DFT results

Within SCAN, cubic perovskite cadmium titanate is found to have a computed band gap of 0.53 eV. As measured, CdTiO3 (Pnma) has a band gap of 2.8 eV (powder, diffuse reflectance). Within HSE06, ZrSSe (P3m1) is found to have a computed band gap of 1.09 eV. As measured, ZrSSe (alloy, P-3m1) has a band gap of 1.32 eV (optical absorption). Within GGA-PBEsol, CuZnW₂O₈ (P2) is found to have a computed band gap of 0.00 eV. Within PBE+D3, orthorhombic ZnGeN2 (Pna21) is found to have a computed band gap of 1.73 eV. In experiments on it, the band gap is 3.4 eV (beta-NaFeO2-type orthorhombic, powder, UV-vis diffuse reflectance). Within GGA-PBEsol, ZrSn2PtSe8 (C2/m) (+3% shear strain between [001] and [010]) (remark: doubtful: the gap is so narrow that the bands may be crossed or inverted) is found to have a computed band gap of 0.03 eV. InGaN₂ (P3m1) was studied in HSE06@PBE, where its computed band gap equals 1.16 eV. As measured, In0.5Ga0.5N (alloy, wurtzite, P63mc) has a band gap of 1.75 eV (film, 295 K, optical absorption). Within HSE06@PBE, MgZnO2 (Cm) is found to have a computed band gap of 3.64 eV. When Mg0.5Zn0.5O (alloy) is measured, the band gap is 4.5 eV (film, metastable solid solution). Within GW (G₀W₀@PBE), GeSiO₄ (Cmmm) is found to have a computed band gap of 5.05 eV. Sc₃GaO₆ (R3) was studied in r²SCAN, where its computed band gap equals 4.88 eV. PbHfH6 (R-3m) was studied in GGA-PBEsol, where its computed band gap equals 0.00 eV. InGa₃O₆ (Cm) (-0.5% biaxial strain in the (010) plane) was studied in GGA-PBEsol, where its computed band gap equals 1.64 eV. Measurements on (In0.25Ga0.75)2O3 (alloy) find a band gap of 4.55 eV (film). Within r²SCAN, bcc vanadium (at 6 GPa) is found to have a computed band gap of 0.00 eV. When V (Im-3m) at ambient pressure is measured, the band gap is 0 eV (a metal, no gap). 4H-cadmium iodide (P6₃mc) was studied in HSE06, where its computed band gap equals 3.14 eV. In experiments on it, the band gap is 3.2 eV (an indirect gap, at an unstated temperature, by optical absorption, on a single crystal). Hg₂ZnSTe₂ (P3m1) (on the lattice of Cd2ZnSTe2) was studied in HSEsol, where its computed band gap equals 0.00 eV. Within GW (G₀W₀@PBE), As2S3 (C2/m) (on the lattice of As2Se3) is found to have a computed band gap of 1.17 eV. When unstrained As2S3 (phase not stated) is measured, the band gap is 2.44 eV. Within GGA-PBE, WMo₂CrN₄ (P3̄m1) is found to have a computed band gap of 0.00 eV. Sn₃SiC₄ (P4̄3m) (+0.8% biaxial strain in the (001) plane) was studied in LAK, where its computed band gap equals 2.12 eV. Zr₂HfSiO₈ (I4̄m2) was studied in HSE06, where its computed band gap equals 5.83 eV. Within GW (G₀W₀@PBE), ZrPdSn (F4̄3m) is found to have a computed band gap of 0.73 eV. wurtzite aluminum phosphide (P6₃mc) (on the lattice of GaP) was studied in GGA-PBEsol, where its computed band gap equals 1.85 eV. In the lab, unstrained AlP (zincblende, F-43m) shows a band gap of 2.43 eV (300 K, indirect). Within GGA-PBEsol, a 2D sheet of W₂MoS₃Se₃ (+1.2% uniaxial strain in its plane, at right angles to a shortest lattice vector) is found to have a computed band gap of 1.69 eV. anatase TiO2 (I41/amd) was studied in GW (G₀W₀@PBEsol), where its computed band gap equals 3.61 eV. As measured, it has a band gap of 3.2 eV (anatase, bulk value). CsTlF₃ (Fm3̄m) was studied in GGA-PBE, where its computed band gap equals 2.23 eV. Within GGA-PBE, GeSc2SeTe3 (Imm2) (+1.6% uniaxial strain along [010], other dimensions held) is found to have a computed band gap of 0.24 eV. AsI₃ (arsenic triiodide) (R3̄) (at 2 GPa) was studied in B3PW91, where its computed band gap equals 3.00 eV. Experiment gives AsI3 (R-3) at ambient pressure a band gap of 2.31 eV (90 K, indirect, optical absorption). Zr₂TiGeO₈ (Cm) was studied in B3LYP, where its computed band gap equals 5.04 eV. ZrSiN₂O (Cc) was studied in HSE06@PBE, where its computed band gap equals 4.90 eV. Within GGA-PBE, YSc3InN5 (Cm) is found to have a computed band gap of 0.75 eV. Within GGA-PBEsol, SnSi₆Ge₇ (C2) is found to have a computed band gap of 0.47 eV. Within GW (G₀W₀@PBE), Ta2O5 (Cmmm) is found to have a computed band gap of 3.42 eV. As measured, Ta2O5 (phase not stated) has a band gap of 3.9 eV. Within TASK, Li2TiO3 (Immm) (+2.25% shear strain between [001] and [100]) is found to have a computed band gap of 2.96 eV. GaAl₃O₆ (R3̄) was studied in PBE+D3(BJ), where its computed band gap equals 4.64 eV. In the lab, GaAl3O6 (alloy, R-3c) shows a band gap of 7.88 eV (film, XPS energy-loss onset).